DFT results

formula & space group & system & method & remark & result & measured \\
\hline
Mn4Co3Ni & P4/mmm, no. 123 & (110) surface plane, thickness t = 4.0 Å & DFT-PBEsol & - & surface energy 2.62 J/m2 & - \\
famatinite-type Cu3SbSe4 & - & point defect P_Sb, 1-in-4 replacement & DFT-r2SCAN & - & substitution energy 0.45 eV & - \\
IrRh2Co5 & I4/mmm, no. 139 & - & MACE-MPA-0 (machine-learned potential) & - & elastic constant C44 153.4 GPa; highest zone-centre vibration of the computed cell 228.1 cm⁻¹; Poisson's ratio (Hill average) 0.273; longitudinal speed of sound in a polycrystal 5.816 km/s; transverse speed of sound in a polycrystal 3.249 km/s; elastic Debye temperature 464.1 K & - \\
Ruddlesden–Popper Sr3Ti2O7 & I4/mmm & P substituting for O (site 1 of 3), 1 in 28 & r²SCAN+rVV10 & - & substitution energy 8.17 eV & - \\
Sc4PdNi3 & R-3m, no. 166 & (10-10) surface plane, thickness t = 5.2 Å & r²SCAN+rVV10 & - & density of states within about 0.2 eV of the Fermi level 0.699 states/eV per atom & - \\
NbPtGe & Pnma, no. 62 & - & DFT-HSE06 & - & calculated band gap 0.00 eV & band gap 0 eV (metallic, no gap) \\
Zr5Ge3N & P63/mcm, no. 193 & point defect C_N, 1-in-4 replacement & optB88-vdW & - & density of states within about 0.4 eV of the Fermi level 0.481 states/eV per atom & - \\
NiPS & P21/c, no. 14 & (001) surface plane, thickness t = 10.9 Å & DFT-HSE06 & doubtful: it includes the strain energy of another functional's geometry & surface energy 0.25 J/m2 & - \\
PrZnSbO & P4/nmm, no. 129 & - & PBEsol+SOC & - & largest spin moment on one atom 1.873 μB; largest orbital moment on one atom, in size 2.062 μB & - \\
Hf3SnSe6Te2 & Cm, no. 8 & atomically thin sheet, 1L nanosheet & rVV10 & doubtful & work function 5.58 eV & - \\
Mg2LaPt2 & I4/mmm, no. 139 & (100) surface plane, thickness t = 8.1 Å & DFT-PBEsol & - & calculated band gap 0.00 eV & - \\
Fr2HgF2Cl2 & I4/mmm, no. 139 & (100) surface plane, thickness t = 7.4 Å & HISS & - & ionization energy 6.69 eV & - \\